Calculated properties

Compound, Symmetry, measured, Functional, Remark, Result
Cs2MnF6, Fm-3m, -, r²SCAN, -, formation energy -3.02 eV/atom
TlPaF6 (thallium protactinium fluoride), Fm-3m, -, r²SCAN, -, net magnetic moment μ 0.00 μ_B/atom
Cs2BaS2, R-3m, -, r2SCAN+rVV10, -, net magnetic moment μ 0.00 μ_B/atom
Ba2Cu2HgLa2O10Si, Fmm2, -, r²SCAN, -, mean atomic volume 14.4 Å³/atom
Ac2NiCoO6 (actinium nickel cobalt oxide), R-3, -, PBE+U, -, net magnetic moment μ 0.30 μ_B/atom
Na4SnSe4 (sodium tin selenide), P-421c, -, r²SCAN, -, net magnetic moment μ 0.00 μ_B/atom
Fe3CuSb12, R-3, -, r²SCAN, -, formation energy 0.05 eV/atom
Pb2OF2, P42/mcm, -, HSE06, -, calculated energy band gap 3.84 eV
Sc4Ir7Si6 (scandium iridium silicide), Im-3m, -, "PBEsol, harmonic", -, "softest optical mode frequency at q = 0 in GGA-PBEsol (negative if unstable) 72 cm^-1; PBEsol wavenumber of the highest mode at q = 0 with no LO-TO correction 407 cm^-1; min ωph(q) over cell-doubling q (PBEsol, < 0 if imaginary) 68 cm^-1; most negative imaginary-mode wavenumber calculated with the PBEsol functional (0 if none) 0 cm^-1; highest phonon frequency calculated with PBEsol 413 cm^-1; average phonon wavenumber in GGA-PBEsol 220 cm^-1"
RbLa2I5, I4/mcm, -, HSE06+D3, -, formation energy -1.63 eV/atom
LiTiTe2 (lithium titanium telluride), P-3m1, -, r2SCAN+D4, -, density ρ 5.47 g/cm³; formation energy with respect to competing phases 0 meV atom⁻¹; density of states at the Fermi energy 0.29 per eV per atom
Li4IrO4 (lithium iridium oxide), Cm, -, r²SCAN, -, density ρ 5.31 g/cm³; formation energy with respect to competing phases 185 meV atom⁻¹; cohesive energy per atom 4.28 eV/atom; density of states at the Fermi energy 0.21 per eV per atom
AsBr5Ca2Mn2, P-3m1, -, r2SCAN+U+rVV10, -, calculated Eg (direct) 1.22 eV
Y(OH)F2·H2O, C2/m, -, r2SCAN+rVV10, -, formation energy -2.53 eV/atom
FeNiPdPt intermetallic, P42/mmc, -, r²SCAN, -, "μ0H_a (r2SCAN, self-consistent) -2.9 T; hardness parameter κ from self-consistent r2SCAN calculations 0.00; upper bound on the magnetic energy product calculated self-consistently with r²SCAN 0 kJ/m³; r2SCAN saturation magnetization μ_0M_s 1.10 T"
U2TiO6 (uranium titanium oxide), C2/c, -, r2SCAN+U, -, calculated Eg (direct) 1.50 eV
magnesium silver antimonide, P-1, MgAgSb (I-4c2): volume = 22.27 Å³/atom (diffraction), r²SCAN, -, mean atomic volume 23.7 Å³/atom
Ba2O6SbSc, Fm-3m, -, "diffusion Monte Carlo on cohesion (with LDA's fixed nodes, against r2SCAN)", -, diffusion Monte Carlo correction to the cohesive energy -0.08 eV/atom
BaRh6As4 (barium rhodium arsenide), I4/mmm, -, r²SCAN, -, formation energy -0.72 eV/atom
La2Cd9Bi8, Pm, -, r²SCAN, -, density ρ 7.85 g/cm³; formation energy with respect to competing phases 60 meV atom⁻¹; cohesive energy per atom 2.11 eV/atom; density of states at the Fermi energy 0.10 per eV per atom
LaMnNP, P4/nmm, -, r²SCAN, -, calculated energy band gap 0.00 eV
F5FeOZr, Cmc21, -, PBE, -, formation energy -2.92 eV/atom
Co3V3O8, R-3m, -, r²SCAN, the magnetic order is undecided, maximum magnetic moment on an individual atom 2.47 μB
LaRhAs (lanthanum rhodium arsenide), P63/mmc, -, r²SCAN, -, density ρ 7.96 g/cm³; formation energy with respect to competing phases 23 meV atom⁻¹; cohesive energy per atom 5.34 eV/atom; density of states at the Fermi energy 0.97 per eV per atom
Bi4SnTe7 (bismuth tin telluride), P3m1, -, HSE06, -, calculated Eg (direct) 0.16 eV
chromium monohydride, P63/mmc, -, r²SCAN, -, mean atomic volume 7.8 Å³/atom
B2 CoHf, Pm-3m, -, r²SCAN, -, maximum magnetic moment on an individual atom 1.44 μB; absolute DOS spin polarization at EF 63 %
Sc3CNF2, P21/m, -, HSE06, -, calculated Eg (direct) 1.26 eV
LaScN2, P4/nmm, -, HSE06, -, calculated energy band gap 0.69 eV
Ba2NiCl6, Fm-3m, -, PBE, -, formation energy -1.91 eV/atom
ScFe6Sn6 intermetallic, P6/mmm, -, PBE, -, "maximum magnetic moment on an individual atom 2.29 μB; μ0M 0.00 T; absolute DOS spin polarization at EF 0.0 %; lowest energy among non-FM spin configurations, referenced to FM -23 meV per magnetic atom"
AgBa2ClO2, P-6m2, -, DD-r2SCANH with spin-orbit coupling, -, minimum direct energy gap less the fundamental gap with the dielectric-dependent hybrid DD-r²SCANH 0.28 eV